Simulation summary

compound & symmetry & system & functional & remark & result & measured \\
\hline
trigonal YScInN3 & P-3m1 & - & DFT-PBE & - & volume per atom 13.1 Å³/atom & - \\
tetragonal HfZrO4 & P-4m2 & - & optB88-vdW & - & calculated lowest direct band-gap energy E_dir 4.433 eV & - \\
In2SeS & - & sheet, +1% biaxial strain in its plane & optB88-vdW & doubtful & EA 4.78 eV & - \\
orthorhombic Ta8C3N5 & Pmm2 & Pmm2 chemical order, 42% hetero-pairs & DFT-PBE & - & density of electronic states g(E) within roughly 0.4 eV on either side of the Fermi level 0.346 states/eV per atom; E_rel (reference: Pmmm ordering, 58% unlike pairs) 7.559 meV atom⁻¹ & - \\
tetragonal HfZrN2 & P4/mmm & ε_biax = -3% in the (001) plane & DFT-PBEsol & - & volume per atom 11.0 Å³/atom & - \\
NaI & Fm-3m & - & AM05 & - & volume per atom 34.2 Å³/atom & volume 33.90 Å³/atom (diffraction) \\
trigonal YScGaN3 & P3m1 & - & DFT-PBE & - & calculated band gap 0.69 eV & - \\
ZrMoS4 & P-6m2 & - & GFN1-xTB (tight binding) & doubtful: it relaxed to a cell whose proportions differ from the given one's by over 8% & volume per atom 19.5 Å³/atom & - \\
orthorhombic NiO & Pmn2_1 & in the SnO lattice & rVV10 & - & density of electronic states g(E) within roughly 0.4 eV on either side of the Fermi level 1.196 states/eV per atom; spin polarization around the Fermi energy 7.08 %; maximum local spin moment 0.131 μ_B & unstrained NiO (rock salt, Fm-3m): ordered moment 2 μB (for Ni) \\
PtReSe2Te2 & Pm & - & r2SCAN+rVV10 & - & mean Re-site bond distance (CN = 6) 2.603 angstrom & - \\
Na2CrO2 & Immm & - & optB88-vdW & - & net magnetic moment μ 0.66 μ_B/atom & - \\
Ruddlesden-Popper Sr2ZrO4 & I4/mmm & ε_biax = -1.5% in the (001) plane & DFT (r2SCAN) & - & volume per atom 15.2 Å³/atom & - \\
orthorhombic KSrVO3 & Cmce & - & PBE+U & - & cell parameter a 5.818 angstrom; length of lattice vector b 11.41 angstrom; unit-cell edge length c 12.47 angstrom & - \\
Hf3V2N5 & R-3m & - & SevenNet-0 (machine-learned potential) & - & ΔE_f -1.45 eV per atom & - \\
tetragonal SrGeCl4 & P4/nmm & in the BaGeCl4 lattice & HSE06@PBE & - & calculated lowest direct band-gap energy E_dir 4.125 eV & - \\
trigonal HfMoSi & P3m1 & - & DFT-PBEsol & - & ΔE_f -0.11 eV per atom & - \\
orthorhombic In3Al3P5As & Pmm2 & - & MACE-MPA-0 (machine-learned potential) & without LO-TO splitting & ω_max(Γ) 419 cm-1 & - \\
monoclinic Sn2GeSi5 & Pm & - & SevenNet-l3i5 (machine-learned potential) & - & bulk modulus B 71 GPa & - \\
orthorhombic CsSrCl3 & Cmcm & - & DFT-PBEsol & - & hole eff. mass (directional harmonic avg.) 1.588 m₀ & - \\
trigonal HgSe & P3_221 & - & PBE0 & - & calculated band gap 2.59 eV & HgSe (F-43m): band gap 0.0 eV (zero-gap material) \\
rhombohedral LaBiFe2O6 & R32 & (0001)-layered antiferromagnetic order & DFT-PBE & doubtful: it includes the strain energy of another functional's geometry & ΔE relative to the FM-initialized calculation -238.4 meV per Fe atom & - \\
orthorhombic InGaSeTe & Ima2 & under biaxial strain of +2% in the (001) plane, other dimensions fixed & MACE-MPA-0 (machine-learned potential) & - & strain energy E_s 4.394 meV atom⁻¹; direction-averaged in-plane stress σ_ip (positive for tension) 1.127 GPa & - \\
rhombohedral La2RuTiO6 & R-3 & - & PET-OMat-S (machine-learned potential) & - & lowest optical phonon frequency at Γ (imaginary shown as negative) 73.06 cm-1 & - \\
Co3NiSi8 & C2/m & -2.4% uniaxial strain along [001] & DFT-PBE & - & cell parameter a 12.73 angstrom; length of lattice vector b 3.840 angstrom; unit-cell edge length c 6.426 angstrom; volumetric mass density 4.947 g cm⁻³; mean NN distance 2.307 angstrom; shortest Ni–neighbor distance in the first coordination shell 2.341 angstrom & - \\
trigonal VS2 & P-3m1 & - & PBE+D3(BJ) & - & ΔE_f -0.99 eV per atom & - \\
tetragonal BaSe3 & P-42_1m & ε_biax = +1.5% in the (001) plane & PET-OMAD-S (machine-learned potential) & without LO-TO splitting & ω_max(Γ) 240 cm-1 & - \\
orthorhombic HfZr2VO8 & Pmm2 & - & DFT-PBE & - & volume per atom 11.0 Å³/atom & - \\
gamma-CuBr & - & +1.6% strain applied along the [110] axis & PBE0 & - & calculated lowest direct band-gap energy E_dir 2.863 eV & unstrained CuBr (γ, cubic, F-43m): band gap 3.08 eV (direct, at low temperature) \\
Ga3PAs2 & Cm & +2.4% uniaxial strain along [001] & DFT-PBE & - & calculated band gap 0.43 eV & - \\
monoclinic Pd4GeSi3 & Pm & - & DFT (LDA) & - & volume per atom 14.6 Å³/atom & - \\
tetragonal Cd2HgTe3 & I-4m2 & - & DFT (r2SCAN) & - & Hill shear modulus 14.03 GPa; Hill-averaged Young's modulus 37.71 GPa; single-crystal elastic constant C11 63.27 GPa; single-crystal elastic constant C12 22.86 GPa; single-crystal elastic constant C13 34.67 GPa & - \\
Ge3CoP3 & P21 & - & DFT-PBE & - & maximum local spin moment 0.000 μ_B & - \\